Formula	Symmetry	Case	measured	Method	Result
triclinic C$_{10}$H$_{7}$As$_{3}$	P$\bar{1}$, #2	-	-	ωB97X	computed smallest valence-to-conduction band gap at the same k-point 6.646 eV
monoclinic Ti$_{4}$K$_{2}$O$_{9}$	C2/m, #12	uniaxial [010] strain of +2.4%, laterally clamped	unstrained Ti4K2O9 (C2/m): band gap 3.54 eV (optical absorption edge)	DD-RSH-CAM	computed smallest valence-to-conduction band gap at the same k-point 6.650 eV
monoclinic GaIn$_{3}$TeSe$_{2}$S	P2/m, #10	[100]–[010] shear strain: +0.75%	-	HSE06+D3	computed smallest valence-to-conduction band gap at the same k-point 1.192 eV; strain energy 0.126 meV atom⁻¹; shear stress τ 0.185 GPa
hexagonal SrNaSb	P6$_{3}$/mmc, #194	under uniaxial strain of +0.5% in the [1$\bar{1}$00] direction	-	hybrid DFT (HSE06)	computed smallest valence-to-conduction band gap at the same k-point 0.262 eV; strain energy 0.016 meV atom⁻¹; uniaxial stress (tension positive) 0.057 GPa
KBaAs	P-62m	-	-	MN12-SX	computed smallest valence-to-conduction band gap at the same k-point 1.085 eV; direction-averaged hole mass m$_{h}$ (harmonic mean) 0.440 m₀
tetragonal PdSr$_{2}$H$_{4}$	I4/mmm, #139	-	-	PBEsol0	computed smallest valence-to-conduction band gap at the same k-point 2.578 eV
hexagonal GaRbAsH	P6$_{3}$mc, #186	keeping the RbAlAsH lattice	-	hybrid DFT (HSE06)	computed smallest valence-to-conduction band gap at the same k-point 1.839 eV; polycrystalline shear modulus in the Voigt-Reuss-Hill approximation 23.74 GPa; Young's modulus (Voigt–Reuss–Hill average) 57.90 GPa; second-order elastic constant C$_{11}$ 79.52 GPa; second-order elastic constant C$_{12}$ 26.45 GPa; second-order elastic constant C$_{13}$ 15.03 GPa
wurtzite AlP	-	-0.75% isotropic strain within the (0001) plane	unstrained AlP (cubic, F-43m): smallest direct gap 3.6 eV (4.2 K, at Γ point)	DFT (LDA)	computed smallest valence-to-conduction band gap at the same k-point 2.467 eV
orthorhombic MoV$_{2}$O$_{8}$	Cmm2, #35	biaxially strained by +2% in the (010) plane, cell otherwise fixed	-	GW (G₀W₀@r²SCAN)	computed smallest valence-to-conduction band gap at the same k-point 2.531 eV
Hf2SnS5Se	P3m1	+3% biaxial strain in the (0001) plane, other dimensions held	-	r²SCAN+D3(BJ)	computed smallest valence-to-conduction band gap at the same k-point 1.840 eV
triclinic HgCu$_{2}$SiS$_{2}$TeSe	P1, #1	-	-	DFT (r2SCAN)	computed smallest valence-to-conduction band gap at the same k-point 0.411 eV
trigonal Bi$_{2}$S$_{3}$	P31c, #159	biaxially strained by +1.6% in the (0001) plane, cell otherwise fixed	Bi2S3 (Pnma): smallest direct gap 1.7 eV (electrodeposited film)	MGGAC	computed smallest valence-to-conduction band gap at the same k-point 1.862 eV
rhombohedral Mo$_{2}$Ba$_{3}$O$_{9}$	R$\bar{3}$m, #166	-	-	vdW-DF-cx	computed smallest valence-to-conduction band gap at the same k-point 2.037 eV
tetragonal Sc$_{2}$MgSe$_{4}$	I$\bar{4}$, #82	-	Sc2MgSe4 (Fd-3m): band gap 2.3 eV (powder, optical absorption)	hybrid DFT (HSE06)	computed smallest valence-to-conduction band gap at the same k-point 3.372 eV; polycrystalline shear modulus in the Voigt-Reuss-Hill approximation 9.22 GPa; Young's modulus (Voigt–Reuss–Hill average) 24.47 GPa; second-order elastic constant C$_{11}$ 28.65 GPa; second-order elastic constant C$_{12}$ 20.39 GPa; second-order elastic constant C$_{13}$ 20.15 GPa
monoclinic C$_{7}$H$_{10}$O$_{5}$	P2$_{1}$, #4	pressurized to 3 GPa	-	GLLB-SC	computed smallest valence-to-conduction band gap at the same k-point 7.039 eV
rutile SnO$_{2}$	P4$_{2}$/mnm, #136	-	band gap 3.8 eV (rutile, powder, UV-vis-NIR diffuse reflectance)	DFT (LDA)	computed smallest valence-to-conduction band gap at the same k-point 0.918 eV
C18H8N4O2	P21/c	at 4 GPa	-	HSE06+D3(BJ)	computed smallest valence-to-conduction band gap at the same k-point 2.066 eV
trigonal TiP$_{2}$O$_{6}$F$_{2}$	P$\bar{3}$, #147	-	-	HSE06+D3	computed smallest valence-to-conduction band gap at the same k-point 4.695 eV
Ac4SiGeI4	P2/m	+2.4% biaxial strain in the (001) plane, other dimensions held	-	rev-vdW-DF2	computed smallest valence-to-conduction band gap at the same k-point 0.505 eV
monoclinic GeSi$_{5}$	P2/c, #13	-	-	GFN1-xTB (tight binding)	computed smallest valence-to-conduction band gap at the same k-point 0.331 eV
orthorhombic CSe$_{2}$	Pnma, #62	-	-	HSE06+D3	computed smallest valence-to-conduction band gap at the same k-point 3.425 eV; direction-averaged hole mass m$_{h}$ (harmonic mean) 1.559 m₀
monoclinic Al$_{4}$GaIn$_{3}$SbAs$_{7}$	Pm, #6	+2.4% isotropic strain within the (100) plane	-	HLE17	computed smallest valence-to-conduction band gap at the same k-point 0.184 eV
orthorhombic AlAgO$_{2}$	-	under uniaxial strain of +0.5% in the [010] direction	-	hybrid DFT (HSE06)	computed smallest valence-to-conduction band gap at the same k-point 2.659 eV; median ħω of optical transitions 10.03 eV
CuLuTe2	R-3m	-	-	r²SCAN0	computed smallest valence-to-conduction band gap at the same k-point 3.106 eV
triclinic Sb$_{4}$Ta$_{2}$O$_{11}$	P$\bar{1}$, #2	+3% isotropic strain within the (001) plane	-	SCAN	computed smallest valence-to-conduction band gap at the same k-point 3.084 eV
monoclinic ZnAg$_{2}$GeSe$_{3}$Te	Cm, #8	-	-	HSEsol	computed smallest valence-to-conduction band gap at the same k-point 0.436 eV
Ca3Ti2O7	Cmc21	+0.75% biaxial strain in the (001) plane	unstrained Ca3Ti2O7 (Cmc21): band gap 3.94 eV (single crystal, 300 K, optical absorption)	hybrid DFT (HSE06)	computed smallest valence-to-conduction band gap at the same k-point 4.007 eV
triclinic CdZnCu$_{4}$Si$_{2}$S$_{4}$Se$_{4}$	P1, #1	under uniaxial strain of -0.5% in the [010] direction	-	DFT (PBEsol)	computed smallest valence-to-conduction band gap at the same k-point 0.721 eV
W2Mo2SSe7	P3m1	+1% biaxial strain in the (0001) plane	-	HSE06@PBE	computed smallest valence-to-conduction band gap at the same k-point 1.082 eV
trigonal KCsTeSe	P3m1, #156	-	-	PBEsol0	computed smallest valence-to-conduction band gap at the same k-point 2.385 eV
rhombohedral CaAsO$_{3}$	R$\bar{3}$, #148	-	-	hybrid DFT (HSE06)	computed smallest valence-to-conduction band gap at the same k-point 3.119 eV; direction-averaged hole mass m$_{h}$ (harmonic mean) 0.873 m₀; median ħω of optical transitions 7.872 eV
Sr2PbO4	P21/c	on the lattice of Sr2GeO4	Sr2PbO4 (Pbam): optical gap 1.75 eV (roughly, at room temperature, by diffuse reflectance, on a powder)	hybrid DFT (HSE06)	computed smallest valence-to-conduction band gap at the same k-point 3.485 eV